Gd2ZnSi2H in P4/mbm | DFT (r2SCAN) | cell volume per atom: 17.2 A^3/atom
cubic Eu₂CrTaO₆ in Fm3̄m, #225 | r2SCAN+U | cell volume per atom: 12.3 A^3/atom
trigonal KAgAu₂Se₂ in P3₁21, #152 | hybrid DFT (HSE06) | cell volume per atom: 31.3 A^3/atom
defect stannite ZnIn₂Se₄ | r2SCAN+rVV10 | cell volume per atom: 26.9 A^3/atom; vs observed: ZnIn2Se4 (I-4): volume = 26.60 Å³/atom (diffraction)
SrCd2I6 in P-31m | r2SCAN+rVV10 | cell volume per atom: 39.4 A^3/atom
trigonal YFeBr in P3̄m1, #164 | r2SCAN+rVV10 | cell volume per atom: 23.6 A^3/atom
orthorhombic ZrPtGe in Pnma, #62 | r2SCAN+rVV10 | cell volume per atom: 17.0 A^3/atom; vs observed: volume = 16.91 Å³/atom (295 K, diffraction)
monoclinic Y₂CdO₂Cl₄ in P2₁/m, #11 | DFT (r2SCAN) | cell volume per atom: 22.2 A^3/atom
LiMn8Ge3 in Imm2 | DFT (r2SCAN) | cell volume per atom: 13.8 A^3/atom
monoclinic LiZnVO₄ in Pc, #7 | DFT (r2SCAN) | cell volume per atom: 12.9 A^3/atom
rhombohedral ZrH in R3̄m, #166 | DFT (r2SCAN) | cell volume per atom: 13.3 A^3/atom; vs observed: ZrH (P42/mmc): volume = 13.01 Å³/atom (diffraction)
hexagonal NaPd₂Tl in P6₃/mmc, #194 | DFT (r2SCAN) | cell volume per atom: 19.8 A^3/atom